| Crystal | Space group | Case | measured | Functional | Volume per atom [Å^3/atom] |
|---|---|---|---|---|---|
| MoPt | Pmma | +1.5% biaxial strain in the (001) plane | - | r2SCAN | 15 |
| Al2CoSn | P6_3/mmc | - | - | r2SCAN | 16 |
| A15 Cr3Rh | Pm-3n | - | - | SevenNet-0 (machine-learned potential) | 12 |
| MoIr3 | P63/mmc | - | volume = 14.29 Å³/atom (diffraction) | r2SCAN | 14 |
| ZrMn6GaSi5 | P-6m2 | - | - | optPBE-vdW | 13 |
| Mg6BiSbN | F-43m | - | - | r2SCAN | 20 |
| CaPt2Al | P4/mmm | - | - | SevenNet-l3i5 (machine-learned potential) | 18 |
| ordered BiGaS1.5Te1.5 | R3m | - | - | r2SCAN+rVV10 | 26 |
| IrCo2NiGa4 | R-3m | - | - | MACE-MPA-0 (machine-learned potential) | 13 |
| Ba3GaO4F | I4/mcm | - | - | HSE06 | 17 |
| Co2Cu2Ni | P-1 | - | - | MACE-MPA-0 (machine-learned potential) | 11 |
| ordered Ta0.5Nb0.5As0.5P0.5 | Cm | - | - | r2SCAN | 17 |